Formula; Symmetry; System; Method; Remark; Theoretical direct band gap [eV]; experiment
alpha-indium monochloride; -; -; revPBE; it relaxed far from the starting structure; 2.81; -
EuIn2As2; P63/mmc, No. 194; -; HSE06+D3; -; 0.06; EuIn2As2 (P63/mmc): band gap = 0.1 eV (doped, infrared interband onset)
aluminium antimonide; -; using the r2SCAN-rVV10 relaxed structure; G0W0 from PBE; -; 2.26; smallest direct gap = 2.3 eV (zincblende, 0 K, at zone centre)
LiZnN; F-43m; on the r2SCAN structure; G0W0 from r2SCAN, plus r2SCAN's shift by spin-orbit coupling; -; 1.99; band gap = 1.98 eV (photoacoustic spectroscopy)
chalcopyrite silver aluminium diselenide; -; geometry optimized with r2SCAN; DD-r2SCANH with spin-orbit coupling; -; 2.72; band gap = 2.55 eV (chalcopyrite)
L21 Ru2TiSn; -; -; B3LYP; -; 0.96; -
Tm2CdS4 thiospinel; -; geometry optimized with r2SCAN; B3LYP; 4f levels left out; 2.50; optical gap = 2.4 eV (spinel, approximate, optical absorption)
orthorhombic lithium copper vanadate; -; -; HSE06; -; 3.62; optical gap = 2.15 eV (single crystal, along b, ellipsometry on cooling)
monoclinic WO3; P21/c; on the r2SCAN structure; an optimally tuned hybrid with spin-orbit coupling; -; 3.21; smallest direct gap = 3.5 eV (direct optical gap, photoelectrochemical)
defect chalcopyrite mercury selenogallate; I-4, No. 82; -; LAK; -; 1.51; smallest direct gap = 1.95 eV (thiogallate, 300 K, optical)
claudetite (arsenious oxide); P21/c, No. 14; -; r2SCAN; -; 4.53; band gap = 4.0 eV (monoclinic)
Tl2Hg3Te4; C2/c, No. 15; using the r2SCAN-rVV10 relaxed structure; PBE0; -; 1.91; optical gap = 0.9 eV (at an unstated temperature)